Simulation summary

| Compound | Space group | System | expt. | Method | Remark | Maximum zone-center phonon frequency (no LO-TO splitting) [cm⁻¹] |
|---|---|---|---|---|---|---|
| lonsdaleite Ge | - | -2.25% uniaxial strain along [11-20], other dimensions held | unstrained Ge (4-layer polytype, P63/mmc): highest zone-centre phonon = 299 cm⁻¹ (powder, Raman) | Tersoff (force field) | without LO-TO splitting | 346 |
| AgCu₂Sn | F-43m | - | - | PET-MAD-S 1.6 (machine-learned potential) | without LO-TO splitting | 158 |
| ScInAl₂N₄ | I-4 | - | - | DFT (LDA) | without LO-TO splitting | 685 |
| wurtzite AlN | P63mc | - | AlN (F-43m): highest zone-centre phonon = 646 cm⁻¹ (film, infrared spectroscopic ellipsometry) | DFT-r2SCAN | without LO-TO splitting | 740 |